Calculations on Kr (Fm-3m) (+1% biaxial strain in the (111) plane) with r²SCAN+D3(BJ) yield a volume of 47 Å3/atom. Calculations on antimony arsenide (C2/c) with r²SCAN+D3(BJ) yield a volume of 27 Å3/atom. When SbAs (R-3m) is measured, the volume is 25.35 Å³/atom (diffraction). With r2SCAN, we obtain for Fe10CoPt (P-1) a volume of 12 Å3/atom. Calculations on GaLiSe$_4$Sn (Ama2) with r2SCAN yield a volume of 26 Å3/atom. Calculations on WV2S4Se2 (P3m1) with BEEF-vdW yield a volume of 21 Å3/atom. With MACE-MPA-0 (machine-learned potential), we obtain for HfMoN$_6$Zr$_4$ (Pm) (-1.2% [001] uniaxial strain) a volume of 12 Å3/atom. Calculations on Nb$_3$S$_4$Se$_4$Ti (P3m1) (6 GPa) with HSE06+D3(BJ) yield a volume of 18 Å3/atom. Calculations on Al$_2$InNi$_5$ (Cmmm) with PET-OMat-S (machine-learned potential) yield a volume of 13 Å3/atom. With PBEsol, we obtain for CaMn$_2$P$_2$ (I4/mmm) (under biaxial strain of +1% in the (001) plane) a volume of 14 Å3/atom. With r2SCAN, we obtain for Cu$_2$GeHgSe$_2$Te$_2$ (Amm2) (+1.2% [100] uniaxial strain) a volume of 26 Å3/atom. With HSE06, we obtain for GeLi$_2$Se$_4$Sr (I$\bar{4}$2m) (0.5 GPa) a volume of 24 Å3/atom. With HISS, we obtain for CCdCr$_2$ (Cm) (moments aligned in the same direction) (remark: doubtful: the cell isn't fully relaxed) a volume of 13 Å3/atom. With r2SCAN, we obtain for RuGe4 (P3121) a volume of 17 Å3/atom. With PET-OMat-S (machine-learned potential), we obtain for ordered Hf$_{0.5}$Zr$_{0.5}$B$_2$ (P6/mmm) (under biaxial strain of -1% in the (10$\bar{1}$0) plane) a volume of 10 Å3/atom. With r²SCAN+D3(BJ), we obtain for fluorine (Cmce) a volume of 13 Å3/atom. Calculations on At$_2$Sn (R$\bar{3}$m) with rVV10 yield a volume of 44 Å3/atom. Calculations on lead sulfide (P6$_3$mc) (under biaxial strain of -1% in the (0001) plane) with rev-vdW-DF2 yield a volume of 29 Å3/atom. Experimentally, unstrained PbS (Fm-3m) has a volume of 26.15 Å³/atom (diffraction). Calculations on Zr4CN (I-4m2) with r2SCAN yield a volume of 17 Å3/atom. Calculations on SSn$_3$ (Pmm2) (under biaxial strain of +3% in the (001) plane) with PBEsol yield a volume of 27 Å3/atom. With TM, we obtain for SrAlBi$_2$ (P4/mmm) a volume of 28 Å3/atom. With PBEsol, we obtain for TaAu3 (I4/mmm) a volume of 17 Å3/atom. Calculations on AsGaInP (Cm) with r2SCAN yield a volume of 24 Å3/atom. Calculations on lead metavanadate (P$\bar{3}$1m) with r2SCAN yield a volume of 13 Å3/atom. Calculations on Cd3Hg2S5 (Imm2) (+1.5% biaxial strain in the (001) plane) with HSE06 yield a volume of 26 Å3/atom. Calculations on ordered Ta$_{0.5}$Nb$_{0.5}$Zn$_3$ (P4/mmm) with SevenNet-l3i5 (machine-learned potential) yield a volume of 15 Å3/atom. Calculations on C$_3$H$_6$N$_2$S (P2$_1$/c) (0.5 GPa) with rVV10 yield a volume of 9 Å3/atom. In the lab, C3H6N2S (P21/c) at ambient pressure shows a volume of 9.55 Å³/atom (120 K, diffraction). Calculations on TaS2 (P21/c) with MS0 yield a volume of 20 Å3/atom. Experiment gives TaS2 (Fmm2) a volume of 35.06 Å³/atom (diffraction). Calculations on BiNb$_2$S$_6$ (C2/m) (under biaxial strain of -0.5% in the (001) plane) with PET-MAD-S 1.6 (machine-learned potential) yield a volume of 24 Å3/atom. With r2SCAN, we obtain for CoMo$_5$Ti$_2$ (Pmmm) a volume of 15 Å3/atom. With PET-OMAD-S (machine-learned potential), we obtain for C$_2$Nb$_3$P$_2$Sc (P3m1) a volume of 14 Å3/atom. Calculations on Zr3As4 (I-43d) (-1.6% uniaxial strain along [001]) with PBEsol yield a volume of 19 Å3/atom. Calculations on CGeSi$_8$ (Cm) with PBEsol yield a volume of 18 Å3/atom.